DFT results

[r²SCAN+rVV10] NiHf2Te2 (I4/mmm): largest atom-resolved magnetic moment = 0.56 μ_B, μ_0M = 0.00 T, modulus of the electron spin polarization P(E_F) = 0.0 %, ferromagnetic stabilization energy relative to the lowest competing magnetic order = -4.9 meV per magnetic atom
[r²SCAN] orthorhombic Mo2IrB2 (Pnnm), ISPIN = 1: computed E_g = 0.00 eV
[the learned potential PET-MAD, at its own relaxed structure and not DFT's] rhombohedral La8Ru4Br3 (R-3m): volume of the structure optimised with an ML potential alone = 30.51 Å^3/atom, formation energy from geometry optimization with a machine learning interatomic potential alone = -0.856 eV atom⁻¹, MLIP hull distance at the MLIP-optimized geometry = 39 meV/atom
[an optimally tuned hybrid (PBE-based, with a spin-orbit correction)] tetragonal LaCuOSe (P4/nmm): computed E_g,dir − E_g,fund (OT hybrid functional) = 0.00 eV
[DD-r²SCANH with spin-orbit coupling] RbCl (Pm-3m): computed E_g = 8.63 eV; vs experiment: RbCl (rock salt, Fm-3m): band gap 8.5 eV (mostly low-temperature values)
[r²SCAN+U+rVV10] monoclinic (NO2)CoNF4 (Cm): magnetic moment per atom = 0.00 Bohr magnetons per atom
[GGA-PBE] orthorhombic Ca2CuSi3 (Fmmm): magnetic moment per atom = 0.00 Bohr magnetons per atom
[r²SCAN] rhombohedral Al(OH)3 (R3c): mass density = 2.70 g/cm^3, E_compound − E_competing phases = 25 meV/atom, E_coh = 4.59 eV atom⁻¹; vs experiment: Al(OH)3 (P21/c): cohesive energy 716.42 kcal/mol (enthalpy of atomisation at 298.15 K); Al(OH)3 (hexagonal AH3): density 2.42 g/cm³
[r²SCAN+rVV10] TlAgS2 (Pna21): mass density = 6.18 g/cm^3, E_compound − E_competing phases = 24 meV/atom, E_coh = 3.12 eV atom⁻¹
[r²SCAN+rVV10] scheelite-type AgReO4: mass density = 7.36 g/cm^3, E_compound − E_competing phases = -151 meV/atom, E_coh = 5.19 eV atom⁻¹; vs experiment: density 7.05 g/cm³ (298 K)
[GGA-PBE] monoclinic LuTaO4 (P2_1): mass density = 9.77 g/cm^3, E_coh = 7.28 eV atom⁻¹; vs experiment: LuTaO4 (phase not stated): density 9.75 g/cm³
[r²SCAN] cubic LiTbPd6 (Fm-3m): ΔE_f = -0.53 eV atom⁻¹
[HSE] trigonal BeH2 (P3_221): computed E_g = 7.09 eV
[r²SCAN] hexagonal LuAuSb (P6_3/mmc): elastic shear modulus = 30 GPa, tensile modulus = 81 GPa
[a test of r²SCAN's magnetic order (no splitting calculated)] CsCo2O(BO3) (P-62c): HSE06 mean altermagnetic band splitting = 0.000 eV
[r²SCAN] ThMn12-type LaFe12: ΔE_f = 0.08 eV atom⁻¹
[r²SCAN] YbOs2 (P63/mmc): ΔE_f = -0.22 eV atom⁻¹
[HSE] MgCd4TeSe4 (I-4m2): computed E_g = 1.55 eV
[GGA-PBE] cubic MgTi3N (Pm-3m): ΔE_f = -0.71 eV atom⁻¹
[r²SCAN+U] rhombohedral Cs2TlNiF6 (R-3m): volume per atom = 17.9 Å^3/atom
[r²SCAN+D4] triclinic ZrNb2Br6 (P-1), ISPIN = 1: volume per atom = 26.8 Å^3/atom
[r²SCAN+rVV10] monoclinic Tl2CuF4 (P2_1/c): volume per atom = 16.9 Å^3/atom
[r²SCAN+rVV10] monoclinic Na3Fe2S4 (Cm): volume per atom = 21.8 Å^3/atom; vs experiment: Na3Fe2S4 (Pnma): volume 21.00 Å³/atom (diffraction)
[r²SCAN] orthorhombic WMoCr2Rh6 (Amm2): ferromagnetic stabilization energy relative to the lowest competing magnetic order = -252 meV per magnetic atom
[r²SCAN+rVV10] Co2PtS3 (P42/mmc): largest atom-resolved magnetic moment = 2.08 μ_B, μ_0M = 0.00 T, ferromagnetic stabilization energy relative to the lowest competing magnetic order = -169 meV per magnetic atom
[r²SCAN] orthorhombic Nb3N5 (Cmcm): ΔE_f = -1.07 eV atom⁻¹
[r²SCAN] tetragonal LiSrAs (P4/nmm): magnetic moment per atom = 0.00 Bohr magnetons per atom
[r²SCANh] Ba2YTaO6 (I4/m): computed E_g = 4.94 eV; vs experiment: Ba2YTaO6 (Fm-3m): band gap 4.6 eV (powder, diffuse reflectance)
[r²SCAN] Co2FeO4 spinel: magnetic moment per atom = 0.00 Bohr magnetons per atom; vs experiment: saturation moment per atom 0.14 μB (spinel, 0 K)
[r²SCAN] hexagonal TaBeB (P-6m2): bulk modulus B = 255 GPa
[HSE] tetragonal Mg2BeAs2 (I-42d): computed smallest direct gap = 1.38 eV
[r²SCAN] rhombohedral NaTlCl2 (R-3m): ΔE_f = -1.62 eV atom⁻¹